Calculations on Al2PSb [P3m1] (1 GPa) with r²SCAN yield a volume of 24.4 Å³/atom.

Calculations on NiAu2Si [I4/mmm] with r²SCAN+rVV10 yield a volume of 14.5 Å³/atom.

Calculations on SrIn5Pd2 [Immm] with SevenNet-0 (machine-learned potential) yield a volume of 24.6 Å³/atom.

With HSE, we obtain for PdInO2 [R-3m] a volume of 13.9 Å³/atom.

Calculations on NaGaIn2Cl6 [R-3] with HSE yield a volume of 26.7 Å³/atom.

Calculations on MgGa2PbN4 [I-42m] with WC yield a volume of 13.3 Å³/atom.

Calculations on WMoSi2 [Imm2] with HSE yield a volume of 14.6 Å³/atom.

With HSE, we obtain for MnGaGe [P4/nmm] (-2.4% [100] uniaxial strain) (remark: doubtful) a volume of 17.0 Å³/atom.

With SevenNet-l3i5 (machine-learned potential), we obtain for Pt4Si3Ge5 [P-43m] a volume of 17.3 Å³/atom.

With PET-OMat-S (machine-learned potential), we obtain for Ti3FeRh2 [P4/mmm] a volume of 14.3 Å³/atom.

Calculations on PdAl2Se4 [I-42m] with HSE yield a volume of 23.7 Å³/atom.

With GGA-PBEsol, we obtain for ZrV2C [Cmcm] a volume of 12.5 Å³/atom.

With r²SCAN, we obtain for SrCu2O2 [I41/amd] a volume of 14.7 Å³/atom.

With GGA-PBEsol, we obtain for Ta2Sn [I4/mmm] a volume of 18.6 Å³/atom.

With vdW-DF3-opt1, we obtain for InGaPAs [Pmc21] a volume of 24.2 Å³/atom.

With GGA-PBEsol, we obtain for Mo2RhCo [Pmmm] (+2.4% [001] uniaxial strain) a volume of 13.6 Å³/atom.

With r²SCAN, we obtain for Ga4AsBi3 [I-42m] a volume of 29.4 Å³/atom.

With GGA-PBEsol, we obtain for YAlN2 [P2/m] a volume of 11.5 Å³/atom.

Calculations on LiIn2SbTe2 [I-4m2] (+0.75% biaxial strain in the (110) plane) with PBEsol+D3(BJ) yield a volume of 31.6 Å³/atom.

With OFR2, we obtain for Ba2HoSbO6 [Fm-3m] (remark: not the ground state) a volume of 14.9 Å³/atom.

Measurements on KO (Cmce) find a volume of 19.10 Å³/atom (diffraction). Calculations on KO [P42/mnm] with GGA-PBEsol (remark: doubtful: two programs disagree under PBEsol) yield a volume of 21.0 Å³/atom.

Calculations on YNiB2 [Amm2] (at 6 GPa) with MACE-MPA-0 (machine-learned potential) yield a volume of 13.0 Å³/atom.

Calculations on Mg3ZnTe4 [Cm] with BEEF-vdW yield a volume of 33.8 Å³/atom.

Calculations on Hg4SSeTe2 [P3m1] with HSE yield a volume of 31.5 Å³/atom.